{"compound": "monoclinic NaAsS2", "space_group": "P2_1/c, No. 14", "method": "r2SCAN-L", "V/N [Å3/atom]": 23.4, "measured": "volume 23.13 Å³/atom (diffraction)"}